r2SCAN meta-GGA gives Sm2SbN in P4/nmm (remark: 4f moments left out) a magnetization M of 0.00 Bohr magnetons per atom. r2SCAN meta-GGA gives Co2Ni3Al6 in P4/mmm a maximum local magnetic moment of 1.10 μ_B, a magnetization of 0.20 T, an absolute DOS spin polarization at EF of 14 % and a FM stabilisation energy against the most favourable competing order of 2 meV per magnetic atom. HSE06 hybrid DFT gives CdI2-type MgCl2 a theoretical minimum vertical gap between the valence and conduction bands of 6.92 eV. Measurements on MgCl2 (R-3m) find a band gap of 9.2 eV. r2SCAN+rVV10 gives alpha-TiNBr in Pmmn an elastic shear modulus of 35 GPa and a modulus of elasticity in tension of 86 GPa. r2SCAN meta-GGA predicts that Tl2O3 in Fdd2 (non-spin-polarized) has a V/N of 14.4 A^3/atom. When Tl2O3 (Ia-3) is measured, the volume is 14.61 Å³/atom (diffraction). r2SCAN meta-GGA gives FeCo4Ge3 in Im-3m a maximum local magnetic moment of 3.10 μ_B, a magnetization of 0.99 T, an absolute DOS spin polarization at EF of 100 % and a FM stabilisation energy against the most favourable competing order of 167.8 meV per magnetic atom. r2SCAN meta-GGA predicts that YScS3 in Pnma has a density ρ of 3.59 g/cm3, an E_hull (compound itself excluded from the hull) of 5 meV atom⁻¹ and a crystal binding energy relative to isolated atoms of 5.70 eV per atom. Experimentally, YScS3 (orthorhombic, Pna21) has a density of 3.63 g/cm³ (single crystal, X-ray density). HSE06 hybrid DFT gives cubic CsLiMoO4 a V/N of 21.4 A^3/atom.